GAM run on rock-salt InAs [Fm-3m] finished: calculated bandgap = 0.00 eV [expt.: InAs (F-43m): band gap = 0.35 eV (bulk)]
PBEsol+DMFT run on L12 Co₃Ti, biaxial ε∥ = -1.5%, (001) plane finished: calculated bandgap = 0.00 eV
HISS run on MgLa2TiO6 [C2/m], +2.4% uniaxial strain along [001] finished: calculated bandgap = 5.64 eV
DFT-LDA run on Ga2Al3Sb5 [I-4m2] finished: calculated bandgap = 0.78 eV
DFT-LDA run on ordered Nb₂.₅Ta₀.₅Sn [P4̄m2] finished: calculated bandgap = 0.00 eV
GGA-PBEsol run on CaO₂ [Pna2₁], under biaxial strain of -3% in the (001) plane, other dimensions fixed finished: calculated bandgap = 3.70 eV
WC run on Li3OI [Pm-3m] finished: calculated bandgap = 3.91 eV
HSE12 run on ordered TaWS₃.₅Se₀.₅ [P3m1] finished: calculated bandgap = 0.00 eV
HSE06 hybrid DFT run on LiO₂RbZn [P3m1], same cell size and shape as KLiZnO₂ finished: calculated bandgap = 3.63 eV
HSE06 hybrid DFT run on AgKO₂ [C2/c], biaxial ε∥ = +0.5%, (001) plane finished: calculated bandgap = 2.88 eV
r2SCAN meta-GGA run on NiV₅ [Cmmm], P = 4.5 GPa finished: calculated bandgap = 0.00 eV
B1WC run on CdP₂ [I4₁22] finished: calculated bandgap = 1.46 eV [expt.: CdP2 (P43212): band gap = 2.06 eV (single crystal, 300 K)]